Computed values

4H-Ag [P63/mmc], -1.2% biaxial strain in the (0001) plane; vdW-DF-cx; average volume per atom 16.8 Å^3/atom; vs observed: unstrained Ag (P63/mmc): volume 18.04 Å³/atom (diffraction)
wurtzite zinc telluride; PBEsol+D3; average volume per atom 27.0 Å^3/atom; vs observed: volume 27.59 Å³/atom (diffraction)